DFT results

Q: What does r²SCAN give for Y4Si5Ge (space group C2/m) (+0.5% uniaxial strain along [001])?
A: The V/N is 20 Å³/atom.

Q: What does r²SCAN give for TiMnFePt (space group F-43m) (+2.25% biaxial strain in the (001) plane) (remark: doubtful)?
A: The net magnetic moment μ is 1.3 μB/atom.

Task: estimate the r²SCAN result for MoCu3Co2 (space group P-6m2).
Answer: net magnetic moment μ 0.7 μB/atom

Task: estimate the PET-OMat-S (machine-learned potential) result for Na2AgBi3ZrS8 (space group C2/m).
Answer: ΔEf -0.8 eV atom⁻¹

Task: estimate the MACE-MPA-0 (machine-learned potential) result for CsInBiH (space group P3m1) (remark: without LO-TO splitting).
Answer: ω_max(Γ) 1346 cm-1

Q: What does r²SCAN+rVV10 give for C9Fe3O9Te2 (space group P-1)?
A: The longest Fe bond length in the first coordination shell is 1.781 angstrom.

Task: estimate the r²SCAN result for Mg2Mn2S3Se (space group Cm) (+1% uniaxial strain along [001]).
Answer: electron band mass 1.34 m0

Task: estimate the r²SCAN result for Sn5Se3Te2 (space group C2/m) (at 1.5 GPa).
Answer: length of lattice vector a 14.33 angstrom, unit-cell parameter b 4.320 angstrom, lattice parameter c 10.50 angstrom, mass density 6.361 g/cm³, mean nearest-neighbour (NN) spacing 3.002 angstrom and ⟨d⟩ from the Sn site to its 6 NNs 3.052 angstrom

Q: What does GGA-PBEsol give for GeO2 (space group I41/amd)?
A: The V/N is 11 Å³/atom.
When GeO2 (P42/mnm) is measured, the volume is 9.22 Å³/atom (diffraction).

Task: estimate the GFN1-xTB (tight binding) result for pyrite-type SiN2 (+1.2% uniaxial strain along [001]).
Answer: total energy per atom referenced to zero strain 2.195 meV/atom and axial stress under uniaxial loading (tensile positive) 7.517 GPa

Q: What does r²SCAN give for Fe2PtPd2Ni2 (space group C2/m)?
A: The V/N is 13 Å³/atom.

Task: estimate the HISS result for Tl2MnSiSe4 (space group I-42m).
Answer: mh* (harmonic average over directions) 0.598 m0 and highest spin magnetic moment among all atomic sites 4.608 μB

Q: What does r²SCAN+rVV10 give for SnIn4Te7 (space group P-3m1) (on the lattice of SnSb4Te7)?
A: The average DOS within approximately ±0.4 eV of the Fermi level is 0.296 states/eV per atom.

Q: What does GGA-PBEsol give for Ba6MoWO12 (space group R-3) (-1% biaxial strain in the (10-10) plane)?
A: The V/N is 18 Å³/atom.

Q: What does GGA-PBEsol give for FeSi5 (space group I4/mcm) (-3% biaxial strain in the (001) plane)?
A: The V/N is 12 Å³/atom.

Q: What does r²SCAN give for In6AsP5 (space group P31m) (+4.5% shear strain between [11-20] and [1-100])?
A: The total energy per atom referenced to zero strain is 5.478 meV/atom and the τ_shear is 1.491 GPa.

Q: What does r²SCAN give for Sn3Si3P8 (space group Pm)?
A: The average DOS within approximately ±0.4 eV of the Fermi level is 0.144 states/eV per atom.

Q: What does PET-OMat-S+D3(BJ) (machine-learned potential) give for Ba3As2Bi (space group P-62m)?
A: The lowest optical-branch frequency at the BZ center (negative for an imaginary mode) is 16.32 cm-1.

Task: estimate the HSE result for CsHgN3O6 (space group R3).
Answer: computed smallest valence-to-conduction band gap at the same k-point 3.544 eV

Task: estimate the r²SCAN result for TiSnPt2S8 (space group C2/m) (+1.6% uniaxial strain along [001]).
Answer: V/N 21 Å³/atom

Q: What does GGA-PBEsol give for In2Se (indium(I) selenide) (space group C2/m) (+2.4% biaxial strain in the (100) plane, other dimensions held)?
A: The mean nearest-neighbour (NN) spacing is 2.826 angstrom, the distance from selenium to the closest atom in its first coordination shell is 2.782 angstrom and the longest Se bond length in the first coordination shell is 2.950 angstrom.

Q: What does BEEF-vdW give for BaSc4Ga5 (space group P4/mmm)?
A: The computed energy band gap is 0.0 eV.

Q: What does GGA-PBEsol give for SrCu2SiS4 (space group P-42c)?
A: The V/N is 21 Å³/atom.

Task: estimate the HSE result for UPt5Al2 (space group I4/mmm) (remark: doubtful: it includes the strain energy of another functional's geometry).
Answer: ΔEf -1.2 eV atom⁻¹